Calculated properties

[HSE03] BaCa (Pm-3m): density of states within about 0.2 eV of the Fermi level = 1.465 states/eV per atom, mean Fermi velocity = 2.724 10⁵ m/s
[PBEsol] PdPtTi6 (Pm-3): bulk modulus = 161 GPa
[rigid-ion Morse (force field)] K2NiF4-type Ba2O4Zr: volume = 17 Å³/atom [experiment: volume 17.16 Å³/atom (diffraction)]
[TPSS] Cu2Ta (I4/mmm) (remark: doubtful: it includes the strain energy of another functional's geometry): formation energy = 0.1 eV/atom